Simulation summary

Q: What does GGA-PBEsol give for Ge3SSeTe (P3m1)?
A: The density is 5.652 g/cm³, the mean distance to the nearest neighbour is 2.688 Å, the lattice constant a is 3.958 Å, the lattice constant c is 9.888 Å and the mean distance from the Ge site to its 6 nearest neighbours is 2.826 Å.

Q: What does LDA give for tetragonal CdBaSbF (P4/nmm)?
A: The density is 6.761 g/cm³, the mean distance to the nearest neighbour is 2.751 Å, the lattice constant a is 4.519 Å, the lattice constant c is 9.394 Å and the mean distance from the Sb site to its 4 nearest neighbours is 2.886 Å.
In experiments on it, a = 4.579, c = 9.74 Å (200 K, diffraction).

Task: estimate the GGA-PBEsol result for monoclinic Al2Cu3ScO6 (C2/m).
Answer: density 4.969 g/cm³, mean distance to the nearest neighbour 1.871 Å, lattice constant a 5.139 Å, lattice constant b 8.902 Å, lattice constant c 5.887 Å and β of the conventional cell 106.9 °

Q: What does GGA-PBE give for cubic AlTiY2O6 (Fm-3m)?
A: The density is 5.257 g/cm³, the mean distance to the nearest neighbour is 2.032 Å, the lattice constant a is 7.609 Å and the mean distance from the Ti site to its 6 nearest neighbours is 1.948 Å.

Task: estimate the GGA-PBE result for anatase TiO2 (I41/amd).
Answer: density 3.777 g/cm³, mean distance to the nearest neighbour 1.948 Å, lattice constant a 3.803 Å, lattice constant c 9.713 Å and mean distance from the Ti site to its 6 nearest neighbours 1.967 Å
Measurements on it find a density of 3.9 g/cm³ (anatase) and a = 3.784, c = 9.515 Å (anatase).

Q: What does PBE+D3(BJ) give for trigonal hafnium titanate (HfTiO4) (P-3m1)?
A: The density is 6.224 g/cm³, the mean distance to the nearest neighbour is 2.046 Å, the lattice constant a is 3.122 Å, the lattice constant c is 9.176 Å and the mean distance from the O site to its 3 nearest neighbours is 2.046 Å.
As measured, HfTiO4 (Pbcn) has a density of 7.21 g/cm³.

Q: What does GGA-PBE give for TaVN2 (Imm2)?
A: The density is 10.92 g/cm³, the mean distance to the nearest neighbour is 2.143 Å, the lattice constant a is 2.878 Å, the lattice constant b is 5.556 Å, the lattice constant c is 4.945 Å and the mean distance from the V site to its 6 nearest neighbours is 2.157 Å.

Task: estimate the GGA-PBE result for Sb (P63/mmc).
Answer: density 6.701 g/cm³, mean distance to the nearest neighbour 3.138 Å, lattice constant a 4.137 Å, lattice constant c 4.071 Å and shortest distance from Sb to another atom 3.138 Å
When Sb (R-3m) is measured, the density is 6.69 g/cm³ (300 K).

Q: What does GGA-PBEsol give for A15 AuTa3 (under biaxial strain of -0.75% in the (001) plane)?
A: The density is 17.91 g/cm³, the mean distance to the nearest neighbour is 2.650 Å, the shortest distance from Au to its first shell of neighbours is 2.873 Å, the longest distance from Au to its first shell of neighbours is 2.898 Å and the strain normal to the (001) plane is 0.420 %.

Q: What does r²SCAN give for orthorhombic Ti2BaSrO6 (Amm2)?
A: The density is 5.552 g/cm³, the lattice constant a is 7.870 Å, the lattice constant b is 5.618 Å, the lattice constant c is 5.637 Å and the mean distance from the Ba site to its first shell of neighbours is 2.755 Å.

Q: What does GGA-PBE give for SiGe (P63/mmc)?
A: The density is 4.540 g/cm³, the mean distance to the nearest neighbour is 2.644 Å, the lattice constant a is 3.833 Å, the lattice constant c is 5.792 Å and the shortest distance from Si to another atom is 2.644 Å.

Q: What does GGA-PBEsol give for tetragonal Al2CoCu (P4/mmm)?
A: The density is 6.095 g/cm³, the mean distance to the nearest neighbour is 2.499 Å, the lattice constant a is 4.082 Å, the lattice constant c is 2.885 Å and the mean distance from the Cu site to its 12 nearest neighbours is 2.628 Å.

Task: estimate the r²SCAN result for monoclinic Sn8S7Se (P2/m).
Answer: density 5.243 g/cm³, mean distance to the nearest neighbour 2.904 Å, lattice constant a 7.145 Å, lattice constant b 4.124 Å, lattice constant c 13.68 Å and β of the conventional cell 99.97 °

Q: What does GGA-PBE give for chalcopyrite AIS?
A: The density is 4.715 g/cm³, the mean distance to the nearest neighbour is 2.526 Å, the lattice constant a is 5.927 Å, the lattice constant c is 11.50 Å and the mean distance from the S site to its 4 nearest neighbours is 2.542 Å.
Measurements on it find a density of 5 g/cm³ (chalcopyrite, low-temperature form) and a = 5.828, c = 11.19 Å (chalcopyrite, 298 K, low-temperature form).

Task: estimate the r²SCAN result for hcp magnesium metal.
Answer: density 1.798 g/cm³, mean distance to the nearest neighbour 3.157 Å, lattice constant a 3.175 Å, lattice constant c 5.140 Å and mean distance from the Mg site to its 12 nearest neighbours 3.166 Å
In experiments on it, the density is 1.7 g/cm³ (hcp, 298 K) and a = 3.209, c = 5.213 Å (hcp, 293 K).

Task: estimate the GGA-PBE result for orthorhombic Hf3SnO8 (Cmmm).
Answer: density 8.526 g/cm³, mean distance to the nearest neighbour 2.094 Å, lattice constant a 6.849 Å, lattice constant b 6.889 Å, lattice constant c 6.457 Å and mean distance from the Hf site to its 6 nearest neighbours 2.095 Å

Task: estimate the PBE+D3(BJ) result for trigonal hafnium dioxide (HfO2) (P-3m1) (remark: doubtful).
Answer: density 8.249 g/cm³
Experiment gives HfO2 (phase not stated) a density of 10.2 g/cm³.

Q: What does GGA-PBE give for tetragonal BiLi2SbO6 (P4/m)?
A: The density is 5.875 g/cm³, the mean distance to the nearest neighbour is 2.091 Å, the lattice constant a is 5.539 Å, the lattice constant c is 4.059 Å and the mean distance from the Bi site to its 6 nearest neighbours is 2.100 Å.

Q: What does GGA-PBE give for GdFe2Ge2 (I4/mmm)?
A: The density is 8.420 g/cm³, the mean distance to the nearest neighbour is 2.501 Å, the lattice constant a is 4.023 Å, the lattice constant c is 10.10 Å and the mean distance from the Fe site to its 4 nearest neighbours is 2.343 Å.
Experiment gives it a = 3.989 Å (ThCr2Si2 type, powder, X-ray diffraction).

Task: estimate the GGA-PBE result for trigonal Zn3HgO4 (P3m1).
Answer: density 6.994 g/cm³, mean distance to the nearest neighbour 2.021 Å, lattice constant a 3.339 Å, lattice constant c 11.33 Å and mean distance from the Hg site to its 4 nearest neighbours 2.275 Å

Q: What does GGA-PBEsol give for InBSb2 (P3m1)?
A: The density is 6.058 g/cm³, the mean distance to the nearest neighbour is 2.429 Å, the lattice constant a is 4.042 Å, the lattice constant c is 7.153 Å and the mean distance from the B site to its 4 nearest neighbours is 2.390 Å.

Q: What does GGA-PBE give for tetragonal PtCoRuSi6 (I4mm)?
A: The density is 6.563 g/cm³, the mean distance to the nearest neighbour is 2.384 Å, the lattice constant a is 3.859 Å, the lattice constant c is 17.79 Å and the mean distance from the Pt site to its 8 nearest neighbours is 2.516 Å.

Task: estimate the GGA-PBEsol result for rhombohedral NbBiLi2O6 (R3).
Answer: density 6.193 g/cm³, mean distance to the nearest neighbour 1.967 Å, lattice constant a 5.223 Å, lattice constant c 14.02 Å and mean distance from the Bi site to its 6 nearest neighbours 2.119 Å

Q: What does r²SCAN give for Ta2Nb3P5 (R-3m)?
A: The density is 8.168 g/cm³, the mean distance to the nearest neighbour is 2.518 Å, the lattice constant a is 3.578 Å, the lattice constant c is 43.76 Å and the mean distance from the P site to its 6 nearest neighbours is 2.529 Å.

Q: What does GGA-PBE give for trigonal MgCdSSe (P3m1)?
A: The density is 3.903 g/cm³, the mean distance to the nearest neighbour is 2.553 Å, the lattice constant a is 4.210 Å, the lattice constant c is 6.868 Å and the mean distance from the Mg site to its 4 nearest neighbours is 2.540 Å.

Q: What does GGA-PBE give for orthorhombic NbTaSe5 (Pmn21)?
A: The density is 4.334 g/cm³, the mean distance to the nearest neighbour is 2.396 Å, the lattice constant a is 4.779 Å, the lattice constant b is 7.003 Å, the lattice constant c is 15.31 Å and the mean distance from the Se site to its first shell of neighbours is 2.654 Å.

Task: estimate the r²SCAN result for rocksalt cadmium(II) oxide.
Answer: density 8.088 g/cm³, mean distance to the nearest neighbour 2.362 Å, lattice constant a 4.724 Å and mean distance from the Cd site to its 6 nearest neighbours 2.362 Å
When CdO (Fm-3m) is measured, the density is 8.15 g/cm³ (293 K, crystalline) and a = 4.695 Å (diffraction).

Q: What does GGA-PBEsol give for trigonal Mg2AsI (P3m1)?
A: The density is 3.943 g/cm³, the mean distance to the nearest neighbour is 2.694 Å, the lattice constant a is 4.117 Å, the lattice constant c is 7.183 Å and the mean distance from the Mg site to its first shell of neighbours is 2.805 Å.

Task: estimate the LDA result for tetragonal NbLuSr2O6 (P4/mmm).
Answer: density 6.590 g/cm³, mean distance to the nearest neighbour 2.141 Å, lattice constant a 4.087 Å, lattice constant c 8.132 Å and mean distance from the Lu site to its 6 nearest neighbours 2.082 Å

Q: What does GGA-PBEsol give for CsBiO3 (Pm-3m)?
A: The density is 7.943 g/cm³, the mean distance to the nearest neighbour is 2.348 Å, the lattice constant a is 4.336 Å and the mean distance from the Cs site to its 12 nearest neighbours is 3.066 Å.

Task: estimate the GGA-PBEsol result for cubic perovskite cesium cadmium fluoride (under biaxial strain of -0.8% in the (001) plane).
Answer: density 5.725 g/cm³, mean distance to the nearest neighbour 2.400 Å, shortest distance from Cd to its first shell of neighbours 2.211 Å, longest distance from Cd to its first shell of neighbours 2.242 Å and strain normal to the (001) plane 0.598 %
In experiments on unstrained CsCdF3 (perovskite (cubic), Pm-3m), the density is 5.639 g/cm³ (298 K, X-ray).

Task: estimate the GGA-PBE result for orthorhombic zinc gallium telluride (ZnGa2Te4) (Aem2).
Answer: density 5.386 g/cm³, mean distance to the nearest neighbour 2.656 Å, lattice constant a 8.578 Å, lattice constant b 8.571 Å and lattice constant c 12.00 Å
Experimentally, ZnGa2Te4 (phase not stated) has a density of 5.67 g/cm³ (defect chalcopyrite structure uncertain).